First-principles data

Hg4SSe2Te (Cm) / Stillinger-Weber (force field) / bulk modulus 52 GPa
orthorhombic MgNiF4 (Cmmm) / GGA-PBE / mean electron effective mass 2.21 m_e
Sn2Ge5Si (P3m1), +2.25% uniaxial strain along [0001] / LAK / volume 27 Å³/atom
Ga2AlAs3 (Imm2) / GGA-PBEsol / lattice constant a 4.013 Å / lattice constant b 12.03 Å / lattice constant c 5.661 Å / density 4.755 g/cm³ / mean distance to the nearest neighbour 2.452 Å / shortest distance from Al to its first shell of neighbours 2.455 Å
tetragonal La2ScAlO6 (P4/mmm) / optB86b-vdW / mean electron effective mass 0.64 m_e
trigonal HfZr2N3 (P-3m1), uniaxially strained by +1% along [11-20] / PET-OMat-S (machine-learned potential) / energy relative to the unstrained cell 1.450 meV/atom / uniaxial stress, positive in tension 3.803 GPa
tetragonal Ga4AlP5 (I-4m2) / PET-MAD-S 1.6 (machine-learned potential) / elastic constant C44 63.49 GPa / Poisson's ratio (Hill average) 0.242 / Vickers hardness (empirical estimate) 7.393 GPa / longitudinal speed of sound in a polycrystal 6.177 km/s / transverse speed of sound in a polycrystal 3.603 km/s / elastic Debye temperature 436.3 K
KFe2As2 (I4/mmm) / GGA-PBE / density 5.005 g/cm³ / mean distance to the nearest neighbour 2.562 Å / lattice constant a 3.734 Å / lattice constant c 14.31 Å / mean distance from the K site to its 22 nearest neighbours 3.839 Å; vs measured: a = 3.841, c = 13.837 Å (ThCr2Si2-type tetragonal (122-type), powder)
NiCu (Cmmm) / GGA-PBE / mean Fermi velocity 3.187 10⁵ m/s / energy relative to the P-6m2 structure 35.84 meV/atom
orthorhombic SnGeO4 (Cmmm), uniaxially strained by -1.2% along [010] / GGA-PBEsol / longest distance from Ge to its first shell of neighbours 1.941 Å / mean transverse strain 0.121 %
SbAlP2 (P-4m2) / PET-OMat-S (machine-learned potential) / volume 25 Å³/atom
monoclinic Zr2SnPtS8 (C2/m), biaxially strained by +1.2% in the (100) plane / GGA-PBE / longest distance from Sn to its first shell of neighbours 2.681 Å / strain normal to the (100) plane -1.166 %
cubic Cs4SeS4 (P-43m) / GGA-PBEsol / formation energy -0.7 eV/atom
SnSiSe2F2 (Pmn21) / rev-vdW-DF2 / density 4.205 g/cm³ / mean distance to the nearest neighbour 2.097 Å / lattice constant a 4.930 Å / lattice constant b 9.405 Å / lattice constant c 5.837 Å / mean distance from the Se site to its first shell of neighbours 2.432 Å
moncheite (platinum ditelluride) / r2SCAN+rVV10 / volume 25 Å³/atom; vs measured: volume 24.43 Å³/atom (diffraction)
HfPt2SSe5, nanosheet, uniaxial strain ε_xx = -1%, x ∥ shortest lattice vector / GGA-PBE / transverse strain in the plane 0.258 %
orthorhombic TaSi4C5 (Imm2) / GFN1-xTB (tight binding) / density of states within about 0.2 eV of the Fermi level 0.413 states/eV per atom
monoclinic TiNbMo2 (C2/m) / PET-OMat-S (machine-learned potential) / lowest optical phonon at the zone centre (negative if imaginary) 151.2 cm⁻¹
SnSb2Se2Te2 (R-3m), +1.6% biaxial strain in the (0001) plane / LDA / density of states within about 0.2 eV of the Fermi level 0.353 states/eV per atom / mean in-plane stress, positive in tension 0.995 GPa
tolbachite (CuCl2) (C2/m) / LDA / net magnetic moment 0.3 μB/atom
orthorhombic WMo2 (Fmmm), uniaxially strained by -2% along [001] / EAM (force field) / volume 16 Å³/atom
tetragonal BiTaSe4 (I4_1/amd) / PET-MAD-S 1.6 (machine-learned potential) / energy relative to the Cmmm structure -20.45 meV/atom
GaSe (gallium(II) selenide), nanosheet, uniaxial strain ε_xx = +0.5%, x ∥ shortest lattice vector / GGA-PBEsol (remark: without LO-TO splitting) / highest zone-center phonon frequency 312 cm-1
C16 Zr2Ni (I4/mcm), biaxially strained by +1.6% in the (001) plane / GGA-PBE / strain normal to the (001) plane -1.685 %
rhombohedral LaAuO2 (R-3m) / MACE-MPA-0 (machine-learned potential) / volume 20 Å³/atom
Zn8Se7Te (R3m), +0.75% uniaxial strain along [0001] / PET-OMat-S (machine-learned potential) / energy relative to the unstrained cell 0.399 meV/atom / uniaxial stress, positive in tension 0.685 GPa
orthorhombic PdNiGeSi (Pmn2_1) / GGA-PBE / lattice constant a 3.414 Å / lattice constant b 5.612 Å / lattice constant c 6.043 Å / density 7.625 g/cm³ / mean distance to the nearest neighbour 2.394 Å
orthorhombic MnFeCoNi5 (Pmm2), biaxially strained by +3.6% in the (001) plane / MEAM (force field) / volume 12 Å³/atom
orthorhombic VOTe (Cmmm) / GGA-PBEsol / density of states within about 0.2 eV of the Fermi level 0.763 states/eV per atom / spin polarisation near the Fermi level 75.38 % / largest spin moment on one atom 1.801 μB
hexagonal Cd2Bi (P6_3/mmc), fixed In2Bi cell / GGA-PBE (remark: doubtful) / density of states within about 0.2 eV of the Fermi level 0.534 states/eV per atom
trigonal Sn2SSe3 (P3m1) / PET-MAD-S 1.6+D3(BJ) (machine-learned potential) / formation energy -0.5 eV/atom
monoclinic Na3Li3CdBr8 (C2/m) / HSE06@PBE / theoretical smallest direct gap 4.503 eV